{"compound": "Na3Cr2NpSe6", "space_group": "C2/m", "method": "HSE06", "computed smallest direct gap [eV]": 1.41}
{"compound": "Ca(NH3)2Br2", "space_group": "C2/m", "method": "HSE06", "computed smallest direct gap [eV]": 5.73, "computed band gap in the presence of spin-orbit coupling [eV]": 5.67}
{"compound": "monoclinic B10Cs2Na2O17", "space_group": "C2/c, #15", "method": "r2SCAN", "computed smallest direct gap [eV]": 5.43}
{"compound": "orthorhombic La2MoO12Te3", "space_group": "Pnma, #62", "method": "HSE06", "computed smallest direct gap [eV]": 4.86, "computed band gap in the presence of spin-orbit coupling [eV]": 4.82, "computed Eg^dir (with SOC) [eV]": 4.84}
{"compound": "monoclinic GeO6Se2", "space_group": "P2_1/c, #14", "experiment": "band gap = 5.27 eV (powder, optical diffuse reflectance)", "method": "GW (G0W0@r2SCAN)", "computed smallest direct gap [eV]": 6.91, "QP renormalization factor Z_VBM": 0.78, "CBM quasiparticle weight Z": 0.82, "computed band gap in the presence of spin-orbit coupling [eV]": 6.82, "computed Eg^dir (with SOC) [eV]": 6.91}
{"compound": "CuZnP2O7", "space_group": "P-1", "method": "HSE06", "computed smallest direct gap [eV]": 4.43}
{"compound": "orthorhombic CuF6KNi", "space_group": "Ima2, #46", "method": "r2SCAN+U", "computed smallest direct gap [eV]": 0.70}
{"compound": "monoclinic C15H8F5NO3", "space_group": "P2_1, #4", "method": "HSE06", "computed smallest direct gap [eV]": 4.46, "computed band gap in the presence of spin-orbit coupling [eV]": 4.42}
{"compound": "monoclinic Ag2S6Sr2U", "space_group": "C2/m, #12", "method": "HSE06", "computed smallest direct gap [eV]": 1.55, "computed band gap in the presence of spin-orbit coupling [eV]": 1.39, "computed Eg^dir (with SOC) [eV]": 1.40}
{"compound": "RbSrUBr6", "space_group": "P-31c", "method": "HSE06", "computed smallest direct gap [eV]": 3.30}
{"compound": "Sm2SeO6", "space_group": "P21/c", "method": "HSE06", "remark": "4f levels left out", "computed smallest direct gap [eV]": 5.03}
{"compound": "double perovskite Ba2CdWO6", "space_group": "Fm-3m", "method": "HSE06", "computed smallest direct gap [eV]": 4.74, "computed band gap in the presence of spin-orbit coupling [eV]": 4.45, "computed Eg^dir (with SOC) [eV]": 4.67}
{"compound": "tetragonal Br5ClK2Tc", "space_group": "I4mm, #107", "method": "HSE06", "computed smallest direct gap [eV]": 2.61}
{"compound": "rhombohedral CrMg3N8Ta3", "space_group": "R-3m, #166", "method": "HSE06", "computed smallest direct gap [eV]": 1.49, "computed band gap in the presence of spin-orbit coupling [eV]": 1.45}
{"compound": "tetragonal F4NaTb", "space_group": "I4_1/amd, #141", "method": "r2SCAN", "remark": "4f levels left out", "computed smallest direct gap [eV]": 7.79}
{"compound": "triclinic CsO2PS", "space_group": "P-1, #2", "method": "HSE06", "computed smallest direct gap [eV]": 5.56, "computed band gap in the presence of spin-orbit coupling [eV]": 5.56}